Simulation summary

CoIrZrMg (P4̄3m) by r2SCAN => theoretical band gap 0.00 eV
Y4IrTe3 (Cmmm), Imma order by PBEsol => atomic volume 27.4 Å³ per atom
ScMg₂As₂ (P3̄m1), -3% biaxial strain in the (10-10) plane by vdW-DF-cx => density of states within about 0.2 eV of the Fermi energy 0.439 states/eV per atom
XeF₄ (I4/m), at 8 GPa by PBEsol+D3(BJ) => theoretical band gap 2.66 eV
RuLu (Pm3̄m), on the lattice of ScRu by r2SCAN => density of states within about 0.2 eV of the Fermi energy 0.705 states/eV per atom, mean carrier speed at the Fermi energy 6.599 10⁵ m/s, shear modulus (VRH average) 83.40 GPa, E_Hill 221.3 GPa, elastic constant C11 337.9 GPa, elastic constant C12 150.4 GPa
IrPtAg2Al4 (P4mm), +3% uniaxial strain along [100] by PBEsol => atomic volume 15.0 Å³ per atom
Zn₃MgO₄ (Pmc2₁), +4.5% shear strain between [010] and [001] by r2SCAN => harmonic average of the effective mass of holes over crystal directions 0.880 m₀, strain energy 3.155 meV/atom, tangential stress 1.900 GPa
PbFe₂Sr₃O₉ (P3̄m1) by PBEsol => net spin moment 0.44 μB/atom
PtTiS₄ (P2/m) by r²SCAN+D3(BJ) => harmonic average of the effective mass of holes over crystal directions 0.586 m₀
Pt₄Rh₃Mo (I4/mmm) by PET-OMat-S (machine-learned potential) => elastic constant C44 138.4 GPa, Poisson's ratio from the Hill-averaged bulk and shear moduli 0.316, speed of sound (longitudinal, polycrystalline) 4.817 km s⁻¹, transverse sound velocity v_t of the polycrystalline aggregate 2.501 km s⁻¹, Debye characteristic temperature from elastic data 338.2 K
Al₅InP₆ (C222), -1.5% biaxial strain in the (001) plane by HSE06@PBE => theoretical E_g (direct) 2.376 eV
Ir2Bi5O12 (C2/m), +1.5% shear strain between [001] and [010] by r2SCAN => avg. NN distance r_NN 2.169 Å, shortest O–neighbor distance in the first coordination shell 1.977 Å, longest O–X distance (X = first-shell neighbor) 2.466 Å
Pb4Fe3O8Cl (P4/mmm) by HSE06 => largest local magnetic moment (spin contribution) 4.279 μB [observed: ordered moment = 3.94 μB (for Fe, 10 K, neutron powder diffraction)]
B₅PAs₄ (R3m) by SCAN => atomic volume 13.2 Å³ per atom
Fe₃Ge₅Se₂Te₆ (Cm) by PBEsol => average Fe-site bond length (6 nearest neighbors) 2.605 Å
Al₃Ag₃Co₂ (P4/mmm), at 7.5 GPa by PBEsol+DMFT => highest long-lived on-site d-electron moment in the paramagnetic (PM) phase 0.331 μB, maximum equal-time d-shell moment 1.357 μB, mass enhancement m*/m 1.597
V₉O₁₇ (P1̄), +1.5% biaxial strain in the (001) plane, other dimensions held by r2SCAN (remark: doubtful: the cells may differ in a second way, such as a distortion that only some of them made, so their differences needn't come from the stated change) => density of states within about 0.4 eV of the Fermi energy 0.397 states/eV per atom, largest local magnetic moment (spin contribution) 1.304 μB, strain energy 7.259 meV/atom
Li₃Ag₅ (P4/mmm), at 9 GPa by r2SCAN => unit-cell parameter a 2.869 Å, lattice constant c 14.53 Å, volumetric mass density 7.776 g cm⁻³, avg. NN distance r_NN 2.684 Å, shortest Li–neighbor distance in the first coordination shell 2.581 Å, longest Li–X distance (X = first-shell neighbor) 2.869 Å
W3Ga (Pm-3n) by r2SCAN => density of states within about 0.2 eV of the Fermi energy 0.364 states/eV per atom
Pb₂Mg₂S₂TeSe (Pm) by PBEsol => atomic volume 30.7 Å³ per atom
Cu₂SrSiS₄ (P4̄2c), at 1.5 GPa by PBEsol => theoretical E_g (direct) 0.827 eV [observed: Cu2SrSiS4 (P31) at ambient pressure: smallest direct gap = 3.4 eV (powder, diffuse reflectance)]
Cu2ZnGeTe4 (I-42m), +1% biaxial strain in the (110) plane, other dimensions held by PBEsol => theoretical band gap 0.00 eV
Pb₃S₂Te (P3̄m1), P3m1 order with 33% unlike pairs by LDA (remark: doubtful: it includes the strain energy of another functional's geometry) => formation enthalpy -0.49 eV atom⁻¹
SnGe (C2/m), -3.6% biaxial strain in the (010) plane by PBEsol => atomic volume 21.3 Å³ per atom